Calculated properties

compound & symmetry & case & experimental value & theory & remark & result \\
\hline
lanthanum oxide & R-3c & - & - & HISS & doubtful: it includes the strain energy of another functional's geometry & structural energy difference relative to the P-3m1 form 46.40 meV/atom \\
Mo4Al3 & P6/mmm & - & - & r2SCAN+SOC & - & formation energy per atom -0.2 eV atom⁻¹ \\
1T-PtSe2 & P-3m1 & +1.5% uniaxial strain along [11-20] & unstrained PtSe2 (P-3m1): volume = 20.18 Å³/atom (diffraction) & LDA & doubtful: it relaxed to a cell whose proportions differ from the given one's by over 8% & atomic volume 19 A^3/atom \\
Al2 Ir2 Ni1 Zn1 Zr3 & Amm2 & in the Ti3Ir2NiZnAl2 lattice & - & PBEsol & - & D(E) averaged from about 0.2 eV below to about 0.2 eV above EF 0.541 states/eV per atom \\
Au3 Ru1 & Cmmm & - & - & HSE06 & - & lowest q = 0 optical phonon frequency ν_opt (minus sign if imaginary) 42.46 cm-1 \\
A15 Cr3Pt & Pm-3n & at 1.5 GPa & - & r2SCAN+SOC & - & D(E) averaged from about 0.2 eV below to about 0.2 eV above EF 1.412 states/eV per atom \\
Au1 La1 Y4 & P4/mmm & - & - & PBEsol & - & formation energy per atom -0.3 eV atom⁻¹ \\
Hg1 Li2 S3 Si1 Te1 & Cm & - & - & PBEsol & doubtful & direction-averaged optical dielectric constant 6.619; n∞ (orientational average) 2.573 \\
BaCrNiAs2 & I-4m2 & at 16 GPa & - & SevenNet-l3i5 (machine-learned potential) & doubtful: it relaxed to a cell whose proportions differ from the given one's by over 8% & atomic volume 17 A^3/atom \\
Ge1 Rh2 Zn1 & P4/mmm & - & - & HSE06 & - & single-crystal elastic constant C13 149.2 GPa; single-crystal elastic constant C33 264.0 GPa; single-crystal elastic constant C44 39.05 GPa; isotropic Poisson ratio (VRH) 0.382; longitudinal acoustic velocity (polycrystalline average) 5.020 km/s; polycrystalline transverse sound velocity 2.196 km/s \\
O1 Sr1 Te1 Zn1 & P6_3mc & - & - & r2SCAN & - & atomic volume 23 A^3/atom \\
VCo & Cmmm & - & - & WC & - & magnetization M 0.1 μB/atom \\
wolframite-type NiMoO4 & P2/c & +2.4% uniaxial strain along [100] & unstrained NiMoO4 (C2/m): ordered moment = 1.62 μB (for Ni, 1.5 K, neutron powder diffraction) & rMS-RPBEl & not the ground state & highest spin moment of any atom 1.642 μ_B \\
Cs1 Cu1 Mg1 Se2 & Cmme & - & - & PET-OMat-S (machine-learned potential) & - & VRH shear modulus G 8.97 GPa; Young's modulus (Voigt–Reuss–Hill average) 23.08 GPa; isotropic Poisson ratio (VRH) 0.286; longitudinal acoustic velocity (polycrystalline average) 2.661 km/s; polycrystalline transverse sound velocity 1.456 km/s; Debye temperature from elastic wave velocities 156.0 K \\
SrCuIn & C2/m & - & - & HISS & - & D(E) averaged from about 0.2 eV below to about 0.2 eV above EF 0.391 states/eV per atom \\
F6 Li1 Rb2 Rh1 & Fm-3m & - & - & optB88-vdW & - & theoretical minimum direct energy gap 1.821 eV \\
ordered BaS0.5Se0.5 & P4/mmm & - & - & LDA & - & atomic volume 33 A^3/atom \\
Ba1 Ge1 Ir1 & P4/nmm & - & - & PBEsol & - & lowest q = 0 optical phonon frequency ν_opt (minus sign if imaginary) 68.74 cm-1 \\
As1 Pd5 Sn1 & P4/mmm & - & - & HSE06 & doubtful: it includes the strain energy of another functional's geometry & formation energy per atom -0.7 eV atom⁻¹ \\
Au2 Br6 Ra1 & Immm & in the RaAu2Cl6 lattice & - & PBEsol & - & D(E) averaged from about 0.2 eV below to about 0.2 eV above EF 0.155 states/eV per atom \\
niobium monosulfide & P-6m2 & - & volume = 15.55 Å³/atom (diffraction) & PET-OMAD-S (machine-learned potential) & - & atomic volume 15 A^3/atom \\
Ba1 O6 Pt1 Te1 & P312 & - & - & PBEsol & - & Debye temperature from elastic wave velocities 325.9 K \\
hafnium oxide & Pmn2_1 & - & HfO2 (phase not stated): band gap = 6.07 eV & HSE06 & - & theoretical energy band gap 5.5 eV \\
Nb1 Pd2 Pt1 & P4/mmm & - & - & HISS & - & atomic volume 15 A^3/atom \\